trigonal ordered MoS<sub>0.5</sub>SeTe<sub>0.5</sub> in P3m1; PBE+D3(BJ); volume: 20 Å³ per atom
monoclinic ordered Sn<sub>0.25</sub>Si<sub>0.75</sub>O<sub>2</sub> in C2, at 9 GPa; SevenNet-l3i5 (machine-learned potential); volume: 12 Å³ per atom
rhombohedral ordered Mg<sub>0.8</sub>Zn<sub>0.2</sub>O in R-3m, -1.5% uniaxial strain along [0001]; SevenNet-0 (machine-learned potential); volume: 10 Å³ per atom
TaMo3S8 in P-6m2; PBE+D3(BJ); volume: 18 Å³ per atom
trigonal ordered AgAlS<sub>0.5</sub>Se<sub>1.5</sub> in P3m1; PBE+D3(BJ); volume: 24 Å³ per atom
rhombohedral InSc<sub>5</sub>N<sub>6</sub> (indium scandium nitride) in R32; GGA-PBE; volume: 14 Å³ per atom
monoclinic NbPtS<sub>4</sub> (niobium platinum sulfide) in P2/m, at 2 GPa; PBE+D3(BJ); volume: 18 Å³ per atom
trigonal ordered Hf<sub>1.5</sub>Zr<sub>0.5</sub>NbN<sub>3</sub> in P3m1, -1.2% biaxial strain in the (0001) plane; r²SCAN; volume: 11 Å³ per atom
orthorhombic F<sub>2</sub>GeO<sub>4</sub>V<sub>2</sub> in Pnma, +1% biaxial strain in the (100) plane; PET-OMat-S (machine-learned potential); volume: 12 Å³ per atom [experiment: unstrained F2GeO4V2 (Pnma): volume = 11.33 Å³/atom (diffraction)]
LiMoC2 in R-3m; PET-OMAD-S (machine-learned potential); volume: 10 Å³ per atom
orthorhombic KLaZr<sub>2</sub>O<sub>6</sub> (potassium lanthanum zirconium oxide) in Pmma, -1.5% biaxial strain in the (001) plane; GGA-PBE; volume: 14 Å³ per atom
rhombohedral ordered Mg<sub>0.5</sub>Cd<sub>0.5</sub>Ge<sub>0.5</sub>Si<sub>0.5</sub>O<sub>3</sub> in R3; GGA-PBEsol; volume: 10 Å³ per atom
rutile vanadium dioxide; GGA-PBEsol; volume: 10 Å³ per atom [experiment: volume = 9.77 Å³/atom (diffraction)]
trigonal ordered Sn<sub>1.5</sub>Si<sub>0.5</sub>C in P3m1; rev-vdW-DF2; volume: 19 Å³ per atom
monoclinic ordered Zr<sub>0.5</sub>Ti<sub>0.5</sub>Ge<sub>0.5</sub>Si<sub>1.5</sub> in C2, -2% biaxial strain in the (001) plane; PET-OMat-S (machine-learned potential); volume: 15 Å³ per atom
tetragonal HgBiO<sub>2</sub> (mercury bismuth oxide) in P4mm; PBE+D3(BJ); volume: 18 Å³ per atom
monoclinic HfWTi<sub>2</sub>O<sub>8</sub> (hafnium tungsten titanium oxide) in Cm; r²SCAN; volume: 13 Å³ per atom
C15 HfV<sub>2</sub> in Fd-3m; GGA-PBEsol; volume: 16 Å³ per atom [experiment: volume = 16.54 Å³/atom (diffraction)]
trigonal ordered Zr<sub>0.5</sub>Ti<sub>0.5</sub>S<sub>2</sub> in P-3m1, -2.4% biaxial strain in the (0001) plane; DFT-LDA; volume: 18 Å³ per atom
Zn3In2S6 in P3m1, +2.4% biaxial strain in the (0001) plane; PBE+D3(BJ); volume: 22 Å³ per atom [experiment: unstrained Zn3In2S6 (P3m1): volume = 22.29 Å³/atom (diffraction)]
hexagonal V<sub>2</sub>GaN (vanadium gallium nitride) in P6<sub>3</sub>/mmc, -1% uniaxial strain along [0001]; GGA-PBE; volume: 12 Å³ per atom
Ti2CdPb in Pmmm; GGA-PBE; volume: 20 Å³ per atom
rhombohedral Hf<sub>5</sub>Al<sub>2</sub>C<sub>3</sub> (hafnium aluminum carbide) in R-3m, +1% biaxial strain in the (0001) plane; PET-OMAD-S (machine-learned potential); volume: 16 Å³ per atom
Mo2CrN3 in R32; MACE-MPA-0 (machine-learned potential); volume: 9 Å³ per atom
monoclinic Ge<sub>2</sub>Ni<sub>3</sub>PdSi<sub>2</sub> in Pm, at 10 GPa; CHGNet 0.3.0 (machine-learned potential) (remark: doubtful: it relaxed to a cell whose proportions differ from the given one's by over 8%); volume: 13 Å³ per atom
tetragonal SnAl<sub>2</sub>HfO<sub>6</sub> (tin aluminum hafnium oxide) in P4/mmm, at 6 GPa; PET-OMAD-S (machine-learned potential); volume: 10 Å³ per atom
monoclinic GeN<sub>4</sub>Si<sub>2</sub> in Pm, at 10 GPa; PET-OMat-S (machine-learned potential); volume: 11 Å³ per atom
CuSe in P63/mmc; PBE+D3(BJ); volume: 16 Å³ per atom
trigonal AsIn<sub>3</sub>P<sub>2</sub> in P3m1, P3m1 order with 33% unlike pairs; DFT-LDA; volume: 26 Å³ per atom
rhombohedral ordered Cd<sub>0.5</sub>Hg<sub>0.5</sub>S<sub>0.5</sub>Se<sub>0.5</sub> in R3m; PET-OMat-S (machine-learned potential); volume: 28 Å³ per atom
rhombohedral Sb in R-3m, at 1.5 GPa; MACE-MPA-0 (machine-learned potential) (remark: doubtful: it relaxed to a cell whose proportions differ from the given one's by over 8%); volume: 31 Å³ per atom [experiment: Sb (R-3m) at ambient pressure: volume = 29.96 Å³/atom (4 K, diffraction)]
tetragonal ordered SrHf<sub>0.5</sub>Ti<sub>0.5</sub>O<sub>3</sub> in P4/mmm, -0.8% biaxial strain in the (001) plane; GGA-PBEsol; volume: 13 Å³ per atom